DFT results

According to GW (G0W0@r2SCAN), MgTe3Zn2 in P31m has a calculated lowest direct band-gap energy E_dir of 2.590 eV.

At the DFT (PBEsol) level, Mg2Si2PSb3 in C2 (remark: without LO-TO splitting) shows a highest-frequency Γ mode without LO–TO splitting of 435 cm-1.

According to hybrid DFT (HSE06), vacancy-ordered double perovskite cesium hexabromotellurate(IV) (on the lattice of Cs2TeCl6) has a calculated lowest direct band-gap energy E_dir of 2.832 eV.

According to DFT-LDA, Ni2Si3 in Immm (on the lattice of Al3Ni2) has a N(E) within ~0.2 eV of EF of 0.510 states/eV per atom.

At the DFT (r2SCAN) level, Co2GePSr in I4mm shows a ρ0 × λ (∥ c) of 28.45 10⁻¹⁶ Ω m².

According to hybrid DFT (HSE06), S4SnSr2 in P21/m has a calculated lowest direct band-gap energy E_dir of 3.220 eV and a directional harmonic mean hole mass ⟨1/mh*⟩⁻¹ of 0.700 m₀.

According to rVV10, BrSeV in P21/m (remark: without LO-TO splitting) has a highest-frequency Γ mode without LO–TO splitting of 313 cm-1.

At the r2SCAN+rVV10 level, Ni2SiZr2 in Immm (remark: doubtful: it includes the strain energy of another functional's geometry) shows a ΔEf of -0.7 eV per atom.

At the PET-OMat-S (machine-learned potential) level, AlIn3N6Sc2 in P3m1 shows a polycrystalline shear modulus in the Voigt-Reuss-Hill approximation of 100.5 GPa, an isotropic Young's modulus in the Voigt–Reuss–Hill (VRH) scheme of 254.0 GPa, a single-crystal elastic constant C11 of 335.9 GPa, a single-crystal elastic constant C12 of 119.8 GPa, a single-crystal elastic constant C13 of 86.10 GPa and a single-crystal elastic constant C33 of 359.6 GPa.

According to DFT (r2SCAN), ordered Nb0.5Ta0.5Mo2 in Cmmm has a calculated band gap Eg of 0.0 eV.

At the PET-OMat-S (machine-learned potential) level, AgAlHg2Te4 in I-42m shows a volume of 34 Å3/atom.

At the DFT (PBEsol) level, GaO in Imm2 (+1% uniaxial strain along [010], other dimensions held) (remark: without LO-TO splitting) shows a highest-frequency Γ mode without LO–TO splitting of 618 cm-1.

At the DFT (PBEsol) level, cobalt monoboride (CoB) in Pnma (+1.6% biaxial strain in the (001) plane) shows a volume of 8 Å3/atom. Experimentally, unstrained CoB (Pnma) has a volume of 7.86 Å³/atom (diffraction).

At the HSEsol level, HfI6V in C2/m (+1.5% biaxial strain in the (0001) plane, other dimensions held) shows a calculated band gap Eg of 2.4 eV.

According to hybrid DFT (HSE06), AgPtTi in P4/nmm has a volume of 16 Å3/atom.

According to SCAN, BaSiN2 in I-42d (+0.8% biaxial strain in the (110) plane) has a volume of 14 Å3/atom. Measurements on unstrained BaSiN2 (Cmce) find a volume of 15.09 Å³/atom (150 K, diffraction).

According to HISS+SOC, AgAl3PtRu in Amm2 (on the lattice of RuPtCuAl3) has a calculated band gap Eg of 0.0 eV.

At the PET-OMat-S (machine-learned potential) level, Cu2Ga3La in P6/mmm (+1.6% biaxial strain in the (10-10) plane, other dimensions held) shows an energy difference ΔE with respect to the unstrained lattice of 5.399 meV atom⁻¹ and an avg. in-plane stress (+ = tension) of 2.936 GPa.

According to SevenNet-0 (machine-learned potential), MgPb3Se2Te2 in R3m (+2% biaxial strain in the (10-10) plane) has a volume of 31 Å3/atom.

At the WC level, FeIr2Ta in I-4m2 (on the lattice of CrFeIr2) shows a N(E) within ~0.2 eV of EF of 0.900 states/eV per atom, a ⟨vF⟩ of 3.189 10⁵ m/s, a degree of spin polarisation around EF of -14.72 % and a maximum site-projected spin moment of 0.687 Bohr magnetons.

At the r2SCAN+D3(BJ)-ATM level, BiO8SbV2 in P2 shows a calculated band gap Eg of 2.7 eV.

According to rMS-RPBEl, Ag2Rh3Sb in P-3m1 (+2.4% biaxial strain in the (0001) plane) has a N(E) within ~0.2 eV of EF of 0.947 states/eV per atom.

According to DFT (r2SCAN), Ta4W in R-3m (-4.5% uniaxial strain along [11-20], other dimensions held) has a minimum optical phonon frequency ω_min at the Γ point (imaginary modes negative) of 136.6 cm-1.

At the WC level, Fe5Ni in P4/mmm (remark: not the ground state) shows a N(E) within ~0.2 eV of EF of 0.895 states/eV per atom, a degree of spin polarisation around EF of -21.21 % and a maximum site-projected spin moment of 2.482 Bohr magnetons.